Simulation summary

trigonal Sc2In3Ga3N8 (P3m1, no. 156) by DFT (PBEsol) (remark: doubtful) -> static dielectric constant κ 13.1
NbRhPtCu (I-4m2) by r2SCAN meta-GGA -> phonon-limited in-plane resistivity ρab at room temperature 12.69 uOhm cm, phonon-induced electrical resistivity in the c direction at room temperature 6.959 uOhm cm, dimensionless electron–phonon coupling λel-ph 0.227, electron mean free path at room temperature 11.66 nm
SrMgZnN2 (I4mm) by DFT (PBEsol) (remark: without LO-TO splitting) -> highest Γ-point phonon frequency 728 1/cm
tetragonal VAu (P4/nmm, no. 129), lattice parameters set to TiAu values by DFT-LDA -> calculated energy gap 0.00 eV
tetragonal Nb4CuIn (I422, no. 97) by SevenNet-0 (machine-learned potential) -> GH 31.79 GPa, Hill-averaged Young's modulus 89.75 GPa, C11 195.8 GPa, C12 157.2 GPa, C13 150.4 GPa, C33 215.1 GPa
cubic VPt3 (Pm-3m, no. 221), uniaxially strained by -1.5% along [001] by DFT (PBEsol) -> mean atomic volume 14.4 Å³ per atom; vs measured: unstrained VPt3 (Pm-3m): volume = 14.49 Å³/atom (diffraction)
cubic Pd3Zn (Pm-3m, no. 221) by HSE06 hybrid DFT -> avg. Fermi velocity vF 4.457 10⁵ m/s
wurtzite beryllium monosulfide, pressure: 4.5 GPa by r2SCAN meta-GGA -> volumetric change -4.202 %
orthorhombic Li2Ga (Cmcm, no. 63), uniaxially strained by -2% along [010] by r2SCAN+SOC -> calculated energy gap 0.00 eV
triclinic NbIO4F2 (P1, no. 1) by r2SCAN+D3(BJ) -> electron effective mass 1.23 m_0
orthorhombic ZnHg3SSe2Te (Pmm2, no. 25) by HSE06 hybrid DFT -> formation energy referenced to the Pmm2 phases of Hg4SSe2Te and Zn4SSe2Te 6.317 meV atom⁻¹
BaV2P2 (I4/mmm) by PET-OMat-S (machine-learned potential) -> GH 41.26 GPa, Hill-averaged Young's modulus 105.8 GPa, C11 118.6 GPa, C12 74.98 GPa, C13 57.14 GPa, C33 115.9 GPa
tetragonal NbFeNiSi2 (I-4m2, no. 119) by DFT-LDA -> density of electronic states g(E) within roughly 0.2 eV on either side of the Fermi level 0.590 states/eV per atom
tetragonal MgZrNi2 (P4/mmm, no. 123) by HSE06 hybrid DFT -> Debye temperature derived from elastic moduli 356.3 K
tetragonal LiIn2BiS2 (I-4m2, no. 119) by DFT (PBEsol) (remark: without LO-TO splitting) -> highest Γ-point phonon frequency 390 1/cm
tetragonal TiHfSb (I4/mmm, no. 139) by rev-vdW-DF2 -> enthalpy of formation -0.36 eV/atom
Ca2Cu3Sn (R-3m) by HISS+SOC -> density of electronic states g(E) within roughly 0.2 eV on either side of the Fermi level 0.346 states/eV per atom
triclinic Be2ScWS3O3 (P1, no. 1) by vdW-DF-cx (remark: doubtful: it includes the strain energy of another functional's geometry) -> enthalpy of formation -1.76 eV/atom
Sr2GeSe4 (Ama2), -2.25% biaxial strain in the (001) plane by r2SCAN meta-GGA (remark: without LO-TO splitting) -> highest Γ-point phonon frequency 288 1/cm
hexagonal ScAuO2 (P63/mmc, no. 194), (0001)-plane biaxial strain: -1% by PET-OMat-S (machine-learned potential) -> strain energy per atom 1.652 meV atom⁻¹, ⟨σ∥⟩ (tension positive) -1.941 GPa
RhTaO4 (I41md) by DFT (PBEsol) (remark: without LO-TO splitting) -> highest Γ-point phonon frequency 827 1/cm
cubic LaYAuZn (F-43m, no. 216) by DFT (PBEsol) -> mean atomic volume 24.0 Å³ per atom
orthorhombic GaAl2BP4 (Amm2, no. 38) by PET-OMAD-S (machine-learned potential) -> mean atomic volume 18.0 Å³ per atom
tetragonal BaRh2P2 (I4/mmm, no. 139) by TPSS -> calculated energy gap 0.00 eV; vs measured: band gap = 0 eV (a metal, no gap)